[GGA-PBEsol] Ir2Ni10Cu3Au (Pmmm): volume = 11 A^3/atom
[mBEEF] tetragonal TbAg2Si2 (I4/mmm): volume = 18 A^3/atom [lab value: volume = 18.29 Å³/atom (diffraction)]
[GGA-PBEsol] orthorhombic MgNiO3 (Pnma): volume = 9 A^3/atom
[r²SCAN] Ta5MoCo4 (P4/mmm): volume = 15 A^3/atom
[GGA-PBEsol] orthorhombic MgScNi (Cmcm): volume = 18 A^3/atom
[r²SCAN] triclinic CoAl6 (P-1): volume = 15 A^3/atom
[MACE-MPA-0 (machine-learned potential)] rhombohedral Fe2CoNi (R3m): volume = 12 A^3/atom
[r²SCAN] Pb2Ti3O8 (C2/m): volume = 14 A^3/atom
[r²SCAN] orthorhombic BeHgS2 (Pmn2_1): volume = 19 A^3/atom
[r²SCAN] tetragonal Ag2HgGeSe4 (I-42m): volume = 27 A^3/atom
[r²SCAN+D3(BJ)-ATM] cubic TiCu2Ga (Fm-3m): volume = 13 A^3/atom
[PET-OMAD-S+D3(BJ) (machine-learned potential)] triclinic In4Al5Ga3P6As6 (P1): volume = 22 A^3/atom